Computed values

WC gives YAlO3 (R-3c) (at 4 GPa) a calculated minimum vertical band gap of 5.080 eV.
DFT (r2SCAN) predicts that PtS (P42/mmc) (+1.8% shear strain between [110] and [001]) (remark: without LO-TO splitting) has a top zone-centre optical mode of 472 cm⁻¹.
MACE-MPA-0 (machine-learned potential) predicts that In2Sc3YN6 (#8) has a softest optical mode frequency at q = 0 (negative if unstable) of 100.0 cm⁻¹.
rSCAN predicts that B19 PtMo (remark: doubtful: it includes the strain energy of another functional's geometry) has an E_form of -0.3 eV atom⁻¹.
DFT (PBE) predicts that Ti2PbMgO6 (#107) (remark: doubtful) has a conduction-band effective mass of 1.04 mₑ.
PET-MAD-S 1.6 (machine-learned potential) gives TaSi4C5 (#160) an E_form of -0.2 eV atom⁻¹.
revPBE gives ScInO3 (#161) a conduction-band effective mass of 0.40 mₑ.
DFT (PBEsol) gives Ti5CN4 (#166) an electronic DOS in a window of about ±0.2 eV centered on the Fermi energy of 0.390 states/eV per atom.
PET-OMat-S (machine-learned potential) predicts that Cd4HgS5 (R3m) has a bulk elastic modulus of 53 GPa.
DFT (PBE) gives Ru2Mo2CP3 (#156) a V/N of 13 Å^3/atom.
hybrid DFT (HSE06) predicts that ScLuSi2O7 (#5) (at p = 4 GPa) has a calculated minimum vertical band gap of 6.781 eV.
DFT (LDA) gives Pb2SeS (#99) (remark: doubtful: it includes the strain energy of another functional's geometry) an E_form of -0.5 eV atom⁻¹.
DFT (LDA) predicts that Sn2SiC (#187) has a V/N of 24 Å^3/atom.
DFT (LDA) gives AgInS (#67) an E_form of 0.0 eV atom⁻¹.
MACE-MPA-0 (machine-learned potential) predicts that Ni2PtCoCu4 (#123) (remark: without LO-TO splitting) has a top zone-centre optical mode of 236 cm⁻¹.
DFT (PBEsol) predicts that Hf2Si3C5 (#156) has a conduction-band effective mass of 0.74 mₑ.
PW91 gives ZrHf3O8 (#111) (ε_biax = +1% in the (001) plane) (remark: doubtful) a hole conductivity effective mass (directional harmonic mean) of 1.548 mₑ.
PBE+D3(BJ) gives K3Cl2Br (#139) a V/N of 33 Å^3/atom.
DFT (PBEsol) predicts that SnGe3Si2N8 (Pm) (+1% biaxial strain in the (001) plane) has a unit-cell edge length a of 8.050 Å, a b of 3.102 Å, a lattice parameter c of 8.051 Å, a ρ of 4.809 g/cm^3, a nearest-neighbor distance averaged over all atoms of 1.804 Å and a minimum first-shell distance around N of 1.706 Å.
LAK predicts that HfGeO4 (I41/a) (at 20 GPa) has a calculated band gap of 5.5 eV.
DFT (PBEsol) gives SnSi5C3Ge3 (#156) a V/N of 15 Å^3/atom.
DFT (PBE) predicts that AlGaIn2P2As2 (#6) (+3.6% biaxial (010) strain at constant perpendicular cell length) has a calculated band gap of 0.0 eV.
PBEsol+D3(BJ) predicts that wurtzite indium arsenide has a V/N of 28 Å^3/atom. In the lab, InAs (F-43m) shows a volume of 27.79 Å³/atom (diffraction).
DFT (PBE) predicts that Cd2K4CS2 (#123) (at p = 1.5 GPa) has an electronic DOS in a window of about ±0.2 eV centered on the Fermi energy of 0.474 states/eV per atom.
DFT (PBE) predicts that LiPSe2 (#12) has a ρ of 3.708 g/cm^3, a nearest-neighbor distance averaged over all atoms of 2.408 Å, a unit-cell edge length a of 7.920 Å, a b of 7.887 Å, a lattice parameter c of 5.653 Å and a ∠(a, c) of the conventional cell of 96.45 deg.
DFT (PBE) predicts that Ga2TeS (P4/mmm) (remark: doubtful) has an electronic DOS in a window of about ±0.2 eV centered on the Fermi energy of 0.394 states/eV per atom and an avg. Fermi velocity vF of 6.937 10⁵ m/s.
r2SCAN+D3(BJ) predicts that RbBSe3 (#14) has a hole conductivity effective mass (directional harmonic mean) of 1.199 mₑ.
PET-OMat-S (machine-learned potential) gives HgGeSeTe (#123) an E_form of 0.0 eV atom⁻¹.
DFT (PBEsol) gives NbVO4 (#113) an E_form of -2.6 eV atom⁻¹.
PBE+D3(BJ) predicts that YTaBr7Cl (P1) has an E_form of -1.5 eV atom⁻¹.
HSE06@PBE predicts that Ga2SbAs (#115) (ε_biax = -1.5% in the (100) plane) (remark: doubtful: the step to a band edge, which was taken from another method's bands, may not hold here) has a calculated minimum vertical band gap of 0.900 eV. When unstrained GaAs0.5Sb0.5 (alloy, F-43m) is measured, the band gap is 0.81 eV.
DFT (LDA) predicts that Al2InAs3 (#21) (+0.8% [010] uniaxial strain) has a calculated minimum vertical band gap of 0.927 eV.